Compound  Space group  experiment  Functional  Remark  Result
LaTa(PO₄)₂(SO₄)  Cc, #9  -  r2SCAN  -  c-axis electron effective mass 2.6 m_0; electron effective mass along [010] 6.6 m_0
ZrTiN2  R-3m  -  r2SCAN  -  interband imaginary permittivity ε″ at 3 eV 1.8; interband imaginary permittivity ε″ at 5 eV 5.9
PtZn₇  Fm3̄m, #225  -  r2SCAN  metallic, and in good metals electrons carry most of the heat  Pugh's ductility index (B/G) 3.10; longitudinal sound velocity 4.24 km/s; transverse wave speed cT 2.01 km/s; vm 2.27 km/s; Debye characteristic temperature 280 K; κph,min 0.79 W/(m K)
C12H11ClN4O2Pd  C2/m  -  r2SCAN+rVV10 shifted to the HSE06 gap  -  589 nm refractive index for polarization 27° off the c-axis 1.84; nb(589 nm) 2.26; refractive index at 589 nm for light polarized at 50° to a 2.37
CsCrP2Se6S  C2  -  r2SCAN+rVV10  -  mh* along [101] 1.5 m_0; hole effective mass at 17° from [101̄] 5.5 m_0; effective mass of holes in the b direction 11 m_0
Y₂ScZn₃  P3̄m1, #164  -  r2SCAN  -  average volume per atom 21.3 Å3/atom
Na₂AgPSe₄  I4̄, #82  -  HSE06  -  calculated direct band gap 1.83 eV; calculated energy gap including spin-orbit interaction 1.82 eV
Y₄NiPt₃  Pmm2, #25  -  r2SCAN  -  enthalpy of formation -1.10 eV atom⁻¹
C9H7FO4  P-1  -  HSE06  -  calculated direct band gap 4.14 eV; calculated energy gap including spin-orbit interaction 4.14 eV
wurtzite GaN  -  quadrupole coupling 2.8 MHz (for Ga, for ⁶⁹Ga, by nuclear magnetic resonance, on a polycrystal)  r2SCAN  -  EFG tensor eigenvalue Vzz for Ga 0.54 ×10²¹ V/m²; asymmetry parameter of the electric field gradient at Ga 0.00; Ga NQCC (absolute value) 2.22 MHz; highest ν_NQR(Ga) 1.11 MHz; EFG tensor eigenvalue Vzz for N 0.081 ×10²¹ V/m²; asymmetry parameter of the electric field gradient at N 0.00
BaPt₆B₄  P3̄m1, #164  -  r2SCAN  -  partial DOS of Ba 5d states at EF per eV and Ba atom 0.059; partial DOS of Pt 5d states at EF per eV and Pt atom 0.27; partial DOS of B 2p states at EF per eV and B atom 0.27
Zr₆AgIn₅  Cmmm, #65  -  r2SCAN  -  unscreened intraband plasma energy 3.96 eV; unscreened plasma energy (minimum over polarisation directions) 2.62 eV; lowest plasmon frequency 14.04 eV; total solar absorptance of an opaque surface 46 %; luminous transmittance of a 10 nm thick film 31 %; bandwidth of hyperbolic dispersion 0.00 eV